DFT results

FeAl6Si2 in P-62m / DFT-r2SCAN / d(log moment)/d(log volume) 2.36 / inverse volume compressibility 101 GPa
orthorhombic NiRuY₃ in No. 59 / DFT-r2SCAN / Ni–Ru nearest-neighbor distance 2.44 Å / Y–Ni nearest-neighbor distance 2.73 Å / Y–Ru nearest-neighbor distance 2.80 Å
HfPdCuZn in F-43m / DFT-r2SCAN / cell volume per atom 15.3 A^3/atom
orthorhombic V₂O₅ (vanadium(V) oxide) in No. 63 / r2SCAN+rVV10 / V-site V_zz 0.46 ×10²¹ V/m² / quadrupole asymmetry parameter for vanadium 0.28 / magnitude of C_Q(V) 0.579 MHz / highest V NQR frequency 0.123 MHz; vs measured: V2O5 (Pmmn): field gradient asymmetry = 0.04 (for V, by nuclear magnetic resonance, on a single crystal), quadrupole coupling = 0.805 MHz (for V, for ⁵¹V, by nuclear magnetic resonance, on a single crystal)